r²SCAN run on CoNiW₂P₄ (P-3m1, No. 164), under an applied pressure of 1.5 GPa finished: calculated band gap = 0.00 eV
GGA-PBEsol run on Fe₅Ni₄Si₃ (Imm2, No. 44), Imm2 atomic arrangement with 50% mixed pairs finished: calculated band gap = 0.00 eV
HSE run on Sn₂HfF₈ (C2/m, No. 12), +1.5% biaxial strain in (001), no Poisson relaxation finished: calculated band gap = 5.18 eV
r²SCAN run on CaBi₂ZrO₆ (R3, No. 146) finished: calculated band gap = 3.58 eV
HSE06+D3(BJ) run on C₁₆H₃₀Si₂ (P-1, No. 2), under an applied pressure of 2 GPa finished: calculated band gap = 4.71 eV
r²SCAN run on PdAu₅Ni₄ (Cmmm, No. 65) finished: calculated band gap = 0.00 eV
HSE run on MgCd₂HgS₄ (I-42m, No. 121), uniaxial strain ε = +0.8% along [100] finished: calculated band gap = 2.21 eV
RS-DDH run on Ag₂VPO₆ (C2/m, No. 12) finished: calculated band gap = 3.77 eV
MS1 run on Cs₂LiInCl₆ (Fm-3m, No. 225) finished: calculated band gap = 3.50 eV
LDA run on CoTi2S4 (C2/m) finished: calculated band gap = 0.00 eV
PBEsol+SOC run on USn (R-3m), +2.4% uniaxial strain along [0001], other dimensions held finished: calculated band gap = 0.00 eV
GGA-PBEsol run on FeCoPd₄Ni₅ (Cm, No. 8), biaxially strained by -3% in the (001) plane finished: calculated band gap = 0.00 eV
B3LYP run on As₄Te₅ (P2₁/m, No. 11), under an applied pressure of 0.5 GPa finished: calculated band gap = 1.71 eV
r²SCAN+D3(BJ) run on niobium(V) iodide (P-1, No. 2), under an applied pressure of 6 GPa finished: calculated band gap = 0.44 eV; vs measured: NbI5 (phase not stated) at ambient pressure: band gap = 1.0 eV
HSEsol run on BaCaAl₄Se₄Te₄ (C222, No. 21), uniaxial strain ε = +0.75% along [010] finished: calculated band gap = 2.81 eV
LDA run on Re2Ir3Zn (P4/mmm) finished: calculated band gap = 0.00 eV
r²SCAN run on Cu₃AsS₄ (P-43m, No. 215), +3% strain along the [001] axis, no transverse cell relaxation finished: calculated band gap = 0.00 eV; vs measured: unstrained Cu3AsS4 (Pmn21): band gap = 1.24 eV
HSE run on VZr₅C₆ (C2/m, No. 12), with the lattice vectors of HfZr₅C₆ finished: calculated band gap = 0.00 eV
r²SCAN run on YBiCu₂Te₄ (P2/m, No. 10) finished: calculated band gap = 1.36 eV
PBEsol+SOC run on IrCo₂ (Fd-3m, No. 227) finished: calculated band gap = 0.00 eV
HSE run on CsGeO₆I (P312, No. 149) finished: calculated band gap = 4.67 eV
PBEsol+DMFT run on YSc₄Mn₅ (P4/mmm, No. 123) finished: calculated band gap = 0.00 eV
SCAN run on BaHfN₂O₈ (P-3m1, No. 164) finished: calculated band gap = 3.70 eV
DD-RSH-CAM+SOC run on C2H18CdN2O12S2 (P-1), at 1 GPa finished: calculated band gap = 9.96 eV